Simulation summary

According to GW (G0W0@HSE06), BaGe3O4 (P-62c) (+2.4% (10-10) biaxial strain) has a calculated minimum direct energy gap of 3.831 eV. At the DD-RSH-CAM level, anatase (TiO2) ([001], [110] shear strain component = +1.5%) shows a calculated minimum direct energy gap of 4.950 eV. When unstrained TiO2 (anatase, I41/amd) is measured, the smallest direct gap is 3.98 eV (experiment quoted from earlier work). According to DFT (r2SCAN), AgP3O8 (C2/m) has a calculated minimum direct energy gap of 3.539 eV. According to hybrid DFT (HSE06), Be4CdS2Se3 (Imm2) has a calculated minimum direct energy gap of 3.156 eV.